DFT results

Ga4Al3InAs6Sb2 in Cm
functional: HSE12
calculated smallest direct gap: 1.204 eV

CI3F3Si in C2/m, at 1.5 GPa
functional: DD-RSH-CAM
calculated smallest direct gap: 5.222 eV

AlBP2 in R3m
functional: hybrid DFT (HSE06)
calculated smallest direct gap: 2.192 eV

ZrO2 in Pbca
functional: HSE06@PBE
calculated smallest direct gap: 5.791 eV
measured: ZrO2 (monoclinic, P21/c): smallest direct gap = 5.3 eV (electron energy loss spectroscopy)

Pb3Cd2S5 in R3m, same cell size and shape as Pb3Zn2S5
functional: r²SCAN+rVV10
calculated smallest direct gap: 1.291 eV

Cu4Zn2SnGeSe8 in C2, under 1 GPa pressure
functional: hybrid DFT (HSE06)
calculated smallest direct gap: 1.054 eV

Tl2NbO3F in I4mm
functional: hybrid DFT (HSE06)
calculated smallest direct gap: 3.566 eV

C6H6AlIO2 in P-1, under 1 GPa pressure
functional: HSE06+D3
calculated smallest direct gap: 4.030 eV

SnS2 in Fd-3m
functional: DFT (PBEsol)
calculated smallest direct gap: 1.167 eV
measured: SnS2 (CdI2 type (C6), P-3m1): smallest direct gap = 2.88 eV (direct transition, optical absorption)

CdAl2O4 in Imma, +4.5% (001) biaxial strain
functional: DSH
calculated smallest direct gap: 4.855 eV

CdZn4Se4Te in R3m
functional: hybrid DFT (HSE06)
calculated smallest direct gap: 0.694 eV

SbInO3 in Pnma, +2.4% shear strain between [010] and [001]
functional: evGW0@r²SCAN
calculated smallest direct gap: 3.219 eV

MgBeSnPbAs4 in C2
functional: GW (G0W0 from r²SCAN)
remark: doubtful
calculated smallest direct gap: 0.571 eV

SnH7N3O3 in P21/c
functional: HSE06+D3
calculated smallest direct gap: 5.316 eV

Hg3Se2Te in P31m
functional: revM06
remark: doubtful: the run may have ended in a false, metastable or unconverged electronic or spin state
calculated smallest direct gap: 0.701 eV

LaPS in Pnma, +3% uniaxial strain along [100]
functional: WC
calculated smallest direct gap: 0.545 eV